Calculated properties

LiGaSi in F4̄3m, cubic / DFT-PBEsol / longitudinal speed of sound in a polycrystal 6.135 km/s / transverse speed of sound in a polycrystal 3.826 km/s / elastic Debye temperature 492.0 K
body-centered cubic Na, at 8 GPa / revTPSS / volume 23.3 Å³ per atom [experimental value: Na (Im-3m) at ambient pressure: volume = 37.71 Å³/atom (5 K, diffraction)]
A15 Nb₃Ir / CHGNet 0.3.0 (machine-learned potential) / volume 17.4 Å³ per atom [experimental value: volume = 16.89 Å³/atom (diffraction)]
Fe₂ZrSi₂ in I4/mmm, tetragonal / DFT-PBEsol / lattice constant a 3.807 Å / lattice constant c 9.262 Å / density 6.410 g/cm³ / mean distance to the nearest neighbour 2.359 Å
3C-SiC, +0.5% biaxial strain in the (001) plane / DFT-PBEsol / density 3.183 g/cm³ / mean distance to the nearest neighbour 1.894 Å / shortest distance from Si to its first shell of neighbours 1.894 Å / longest distance from Si to its first shell of neighbours 1.894 Å / strain normal to the (001) plane -0.360 % [experimental value: unstrained SiC (β (3C), F-43m): density = 3.21 g/cm³ (293 K)]
L10 PtZn in P4/mmm, tetragonal, at 7.5 GPa / DFT (LDA) / lowest optical phonon at the zone centre (negative if imaginary) 178.7 cm⁻¹
RuCoNiAl₃ in P4mm, tetragonal / DFT (r2SCAN) / density of states within about 0.2 eV of the Fermi level 0.350 states/eV per atom / shear modulus (Hill average) 121.4 GPa / Young's modulus (Hill average) 301.4 GPa / elastic constant C11 319.3 GPa / elastic constant C12 130.8 GPa / elastic constant C13 123.9 GPa
Ga₃N₂Sb in I4̄m2, tetragonal / PET-OMAD-S (machine-learned potential) / volume 16.2 Å³ per atom